Computed values

When Ba$_2$LaBiO$_6$ (space group C2/m) is calculated with DFT (PBEsol), the theoretical lowest direct bandgap is 2.176 eV. As measured, it has an optical gap of 1.77 eV (monoclinic double perovskite, powder, diffuse reflectance).
When Ca4N2BrI (space group R-3m) is calculated with r²SCAN+SOC, the enthalpy of formation is -1.6 eV atom⁻¹.
When Cd$_2$Zn$_3$Se$_3$Te$_2$ (space group R3m) ((11$\bar{2}$0)-plane biaxial strain: +1%, cell clamped out of plane) is calculated with DFT (PBEsol) (remark: without LO-TO splitting), the ω$_{max}$(Γ) is 221 1/cm.
When Ba$_2$MgF$_6$ (space group I4/mmm) is calculated with DFT (r2SCAN), the low-frequency dielectric constant is 13.
We ran DFT (r2SCAN) on AlNbO$_4$ (aluminium niobate) (space group P2/c) (ε$_{biax}$ = +1% in the (100) plane) and found that its d$_{max}$ from O to its first coordination shell is 2.151 angstrom and its lattice strain perpendicular to the (100) planes is -0.919 %.
We ran vdW-DF-C09 on IrCd2 (space group Fm-3m) and found that its enthalpy of formation is 0.4 eV atom⁻¹.
We ran MACE-MPA-0 (machine-learned potential) on Fe$_2$Pd$_4$CuPt (space group Cmmm) and found that its mean atomic volume is 14 Å3/atom.
When PdNi$_2$Zn (space group P4/mmm) is calculated with AM05+SOC, the net spin moment is 0.3 μB/atom.
We ran SCAN on Ti$_2$FeB$_6$ (space group R$\bar{3}$m) (remark: doubtful: it includes the strain energy of another functional's geometry) and found that its enthalpy of formation is -0.7 eV atom⁻¹.
We ran DFT (PBEsol) on Cd2Zn4S5Se (space group R3m) and found that its bulk modulus B is 69 GPa.
When Nb$_{10}$CoRh (space group C2/m) is calculated with HISS, the mean atomic volume is 17 Å3/atom.
When VTiGe (space group P-62m) is calculated with MACE-MPA-0 (machine-learned potential), the minimum optical phonon frequency ω$_{min}$ at the Γ point (imaginary modes negative) is 100.8 1/cm.
We ran hybrid DFT (HSE06) on Hf2MoCN2 (space group Imm2) and found that its D(E) averaged from about 0.2 eV below to about 0.2 eV above E$_F$ is 0.267 states/eV per atom.
When Ti$_{10}$CdIn (space group C2/m) is calculated with OFR2, the enthalpy of formation is 0.0 eV atom⁻¹.
When Ac$_2$SeSBr$_2$ (space group P$\bar{4}$m2) (ε$_{biax}$ = +1% in the (001) plane) is calculated with hybrid DFT (HSE06), the theoretical lowest direct bandgap is 4.161 eV.
When MgCoGe (space group P4/nmm) (ε$_{biax}$ = +1.5% in the (001) plane) is calculated with optPBE-vdW, the minimum optical phonon frequency ω$_{min}$ at the Γ point (imaginary modes negative) is 132.3 1/cm.
We ran DFT (r2SCAN) on Rb$_4$AuICl$_2$ (space group P2/m) and found that its low-frequency dielectric constant is 5.
When GaAl$_2$BAs$_4$ (space group R3m) is calculated with hybrid DFT (HSE06), the mean atomic volume is 21 Å3/atom.
When MgZn$_2$O$_3$ (space group P$\bar{4}$m2) is calculated with DFT-LDA, the theoretical lowest direct bandgap is 1.210 eV. When MgZn2O3 (alloy, P63mc) is measured, the band gap is 3.99 eV (film, optical transmission).
We ran PET-OMat-S (machine-learned potential) on CdPb4Te5 (space group I4/mmm) and found that its modulus of rigidity (Hill average) is 17.54 GPa, its Young's modulus (Voigt–Reuss–Hill average) is 45.74 GPa, its single-crystal elastic constant C11 is 60.12 GPa, its single-crystal elastic constant C12 is 37.28 GPa, its single-crystal elastic constant C13 is 16.47 GPa and its single-crystal elastic constant C33 is 88.89 GPa.
We ran DFT (PBEsol) on Ag4TiS4 (space group I-42m) and found that its modulus of rigidity (Hill average) is 14.66 GPa, its Young's modulus (Voigt–Reuss–Hill average) is 40.50 GPa, its single-crystal elastic constant C11 is 100.1 GPa, its single-crystal elastic constant C12 is 54.00 GPa and its single-crystal elastic constant C13 is 45.29 GPa.
We ran DFT (r2SCAN) on ScZr$_3$ (space group P4/mmm) (using the YZr$_3$ cell parameters) and found that its minimum optical phonon frequency ω$_{min}$ at the Γ point (imaginary modes negative) is 87.21 1/cm, its 300 K lattice-scattering resistivity in the basal plane is 79.32 uOhm cm, its c-axis resistivity due to electron-phonon scattering at 300 K is 108.2 uOhm cm, its electron-phonon coupling strength λ is 0.887 and its electron mean free path at 300 K is 1.927 nm.
When InAl3N3Sb (space group Pm) is calculated with DFT (PBEsol), the minimum optical phonon frequency ω$_{min}$ at the Γ point (imaginary modes negative) is 57.72 1/cm.
When BaLiN (space group I4mm) is calculated with hybrid DFT (HSE06), the CBM effective mass is 0.27 m₀.